DFT (PBE) predicts that δ-Ni2Al3 has a unit-cell edge length a of 4.036 Å, a c of 4.919 Å, a calculated density of 4.746 g cm⁻³, an average nearest-neighbor distance ⟨dNN⟩ of 2.446 Å and a closest atom–atom distance of 2.440 Å. In experiments on it, a = 4.04, c = 4.9 Å (D5_13 type) and the density is 4.9 g/cm³. DFT (PBE) gives GaB3P4 (P-43m) a unit-cell edge length a of 4.798 Å. DFT-LDA predicts that Na2SO4-V has a unit-cell edge length a of 5.755 Å, a lattice parameter b of 9.539 Å, a c of 12.06 Å, a calculated density of 2.851 g cm⁻³, an average nearest-neighbor distance ⟨dNN⟩ of 1.707 Å and a closest atom–atom distance of 1.482 Å. In experiments on Na2SO4 (Fddd), a = 5.86 Å (oF56, on the paper's own axes) and the density is 2680 kg/m³, or 2.68 g/cm³ (orthorhombic, 298 K). PBE+D3(BJ) predicts that TiMoSSe3 (P3m1) has a unit-cell edge length a of 3.316 Å and a c of 12.37 Å. DFT (r2SCAN) gives hexagonal perovskite RbNiCl3 a unit-cell edge length a of 6.970 Å and a c of 5.884 Å. As measured, RbNiCl3 (P63/mmc) has a = 6.955, c = 5.906 Å (diffraction). DFT (PBEsol) predicts that vanadium replacing W (site 1 of 2) in Zr2W2C3 (R3m) (1 in 8) has a unit-cell edge length a of 3.145 Å, a c of 30.36 Å, a doped-site bond distance d_avg, averaged over the 3 nearest neighbours of 2.041 Å and a volume change per atom of -0.421 %. DFT (PBEsol) predicts that Zr_{In} (site 2 of 3) in ordered Ga0.5In1.5O3 (R3) (1 in 12) has a unit-cell edge length a of 5.402 Å, a c of 14.27 Å, a doped-site bond distance d_avg, averaged over the 6 nearest neighbours of 2.120 Å and a volume change per atom of 0.939 %. DFT (PBE) predicts that CaIn2 (P63/mmc) has a unit-cell edge length a of 4.962 Å and a c of 7.809 Å. In the lab, it shows a = 4.9, c = 7.75 Å (CaIn2 type). PBE+D3(BJ) gives Br_{Te} (site 2 of 4) in Sb2SeTe2 (P1) (1 in 12) a unit-cell edge length a of 4.175 Å, a lattice parameter b of 7.349 Å, a c of 10.08 Å, a doped-site bond distance d_avg, averaged over the 6 nearest neighbours of 3.170 Å and a volume change per atom of 0.259 %. DFT (r2SCAN) gives Ta_{Nb} (next to 2 C and 4 N) in Ti3Nb2CN4 (Cm) (25% Ta) a unit-cell edge length a of 10.16 Å, a lattice parameter b of 3.055 Å, a c of 7.524 Å, a doped-site bond distance d_avg, averaged over the 6 nearest neighbours of 2.173 Å and a volume change per atom of -0.090 %. DFT (PBE) predicts that Pd2GeSi (Pmn21) has a unit-cell edge length a of 3.457 Å, a lattice parameter b of 5.819 Å, a c of 6.287 Å, a calculated density of 8.232 g cm⁻³, an average nearest-neighbor distance ⟨dNN⟩ of 2.497 Å and a mean separation ⟨d⟩ between palladium and its 6 closest neighbors of 2.568 Å. DFT (r2SCAN) gives Pd6GeSi2 (P31m) a unit-cell edge length a of 6.546 Å and a c of 3.519 Å.